| Compound | Symmetry | System | Theory | Result | measured |
|---|---|---|---|---|---|
| CaIn2Zn3 | P4/mmm | - | DFT (r2SCAN) | a 3.640 Å; unit-cell parameter c 9.685 Å; density 6.030 g/cm^3; mean distance to the closest neighbouring atom 2.935 Å; average distance between In and its 14 nearest neighbours 3.177 Å | - |
| Ba-Pd-Zn-In compound BaPdZnIn | R3m, rhombohedral | - | DFT (r2SCAN) | a 4.533 Å; unit-cell parameter c 18.13 Å; density 6.546 g/cm^3; mean distance to the closest neighbouring atom 2.886 Å | - |
| Ti-Sn compound Ti3Sn | Cmcm, orthorhombic | - | DFT (r2SCAN) | a 5.732 Å; unit-cell edge length b 10.50 Å; unit-cell parameter c 4.735 Å; density 6.117 g/cm^3; mean distance to the closest neighbouring atom 2.818 Å | a = 5.87, b = 10.37, c = 4.76 Å (93 K, powder X-ray diffraction, on the paper's own axes); Ti3Sn (P63/mmc): density 6 g/cm³ |
| ordered AlP0.5Sb0.5 | Pmc2_1, orthorhombic | external pressure of 4 GPa | DFT (r2SCAN) | a 4.028 Å; unit-cell edge length b 6.994 Å; unit-cell parameter c 6.646 Å; density 3.666 g/cm^3; mean distance to the closest neighbouring atom 2.412 Å; shortest center-to-vertex distance in the Al coordination polyhedron 2.342 Å | - |